{"compound": "zircon VScO4", "lab value": "volume = 11.79 Å³/atom (296 K, diffraction)", "method": "r2SCAN+U", "volume [Å³ per atom]": 11.7}
{"compound": "Ti4Cu3Li5O12", "space_group": "No. 12", "method": "r2SCAN+U", "volume [Å³ per atom]": 10.0}